| Crystal | Space group | Functional | Remark | Result | expt. |
|---|---|---|---|---|---|
| Sr3IrO6 | P2_1/c | r2SCAN | - | computed min. direct gap 0.91 eV; computed SOC-corrected band gap 0.66 eV | - |
| SrCuP2O7 | P2_1/c | r2SCAN | - | computed min. direct gap 1.73 eV | - |
| Ca2Mn3O8 | C2/m | r2SCAN+U | - | computed min. direct gap 2.15 eV | - |
| HoMoO4F | P2_1/c | r2SCAN | 4f levels left out | computed min. direct gap 4.28 eV | - |
| NdSF | P4/nmm | r2SCAN | 4f levels left out | computed min. direct gap 1.66 eV | smallest direct gap = 2.68 eV (optical) |
| Mg2CdTe3 | Cc | r2SCAN+rVV10 | - | computed min. direct gap 2.40 eV; computed SOC-corrected band gap 2.14 eV | - |
| Sr3PBr3 | I4132 | r2SCAN+rVV10 | - | computed min. direct gap 2.25 eV | - |
| ZnCrO4 | Cmcm | r2SCAN | - | computed min. direct gap 2.24 eV | - |
| AlVMoO7 | Pnma | r2SCAN | - | computed min. direct gap 2.61 eV | - |
| LaCoTeO6 | P312 | r2SCAN+U | - | computed min. direct gap 3.12 eV; computed SOC-corrected band gap 3.08 eV; computed minimum direct band gap with spin-orbit coupling 3.08 eV | - |
| BiPtSbO6 | P-31c | r2SCAN | - | computed min. direct gap 1.93 eV; computed SOC-corrected band gap 1.65 eV | - |
| AgSbS | Pnma | r2SCAN+rVV10 | - | computed min. direct gap 0.29 eV; computed SOC-corrected band gap 0.23 eV | - |